Simulation summary

- Na2AgAuTe2 in Amm2: DFT (r2SCAN) volume 26.6 Å³ per atom
- Bi3S3O2 in I4/mmm, No. 139: SevenNet-0+D3(BJ) (machine-learned potential) volume 20.5 Å³ per atom; vs observed: volume 20.31 Å³/atom (diffraction)